First-principles data

Task: estimate the DFT-HSE06 result for Ba2MgTeO6 (Fm-3m).
Answer: calculated bandgap energy 3.94 eV

Q: What does r²SCAN+rVV10 give for Ag3SbS3 (P6_3)?
A: The formation energy per atom is -0.08 eV atom⁻¹.
As measured, Ag3SbS3 (R3c) has a formation enthalpy of -141 kJ/mol (powder, 298 K, EMF with solid electrolyte).

Task: estimate the r²SCAN+rVV10 result for CsNaAu2S2 (Cm).
Answer: net magnetic moment μ 0.00 Bohr magnetons per atom

Q: What does r²SCAN+U give for Cr3O8 (P-1) (element: Cr)?
A: The electric field gradient Vzz at the Cr site is -5.90 10²¹ V/m², the asymmetry parameter of the electric field gradient at the chromium site is 0.32, the quadrupole coupling of ⁵³Cr is 21.41 MHz and the quadrupole resonance frequency of ⁵³Cr is 10.89 MHz.

Q: What does r²SCAN+rVV10 give for IrTe2Cl (Pca2_1)?
A: The net magnetic moment μ is 0.00 Bohr magnetons per atom.

Q: What does DFT-PBE give for antiperovskite Co3PdN?
A: The formation energy per atom is 0.01 eV atom⁻¹.

Task: estimate the DFT-r2SCAN result for Zr13Co14Sn7Te6 (R3).
Answer: net magnetic moment μ 0.00 Bohr magnetons per atom

Q: What does r²SCAN+U give for CaFe3O5 (Cmcm)?
A: The formation energy per atom is -2.03 eV atom⁻¹.

Task: estimate the r²SCAN+rVV10 result for HeLaOBr (P4/nmm).
Answer: bulk modulus K 15 GPa

Q: What does DFT-r2SCAN give for Hf2SbO6 (P-1)?
A: The volumetric mass density is 8.38 g cm⁻³, the E_compound − E_competing phases is 92 meV/atom and the cohesive energy is 6.53 eV atom⁻¹.

Task: estimate the DFT-r2SCAN result for NdCo4B (P6/mmm) (remark: 4f moments left out; the magnetic order is undecided).
Answer: net magnetic moment μ 0.73 Bohr magnetons per atom
In experiments on NdCo4B (P6/mmm), the saturation moment per atom is 0.9667 μB.

Task: estimate the r²SCAN+rVV10 result for K2PtBi2 (P2_1/c).
Answer: net magnetic moment μ 0.00 Bohr magnetons per atom

Task: estimate the DFT-PBE result for TiAlSi2 (I4/mmm).
Answer: formation energy per atom -0.26 eV atom⁻¹

Task: estimate the DFT-r2SCAN result for CaGaN (P4/nmm).
Answer: average volume per atom 15.8 A^3/atom
Measurements on it find a volume of 16.05 Å³/atom (diffraction).

Q: What does DFT-PBE give for Ti2CoBe (Fm-3m)?
A: The average volume per atom is 13.1 A^3/atom.

Task: estimate the r²SCAN+U+rVV10 result for Tl6VI8 (Fm-3m).
Answer: formation energy per atom -0.68 eV atom⁻¹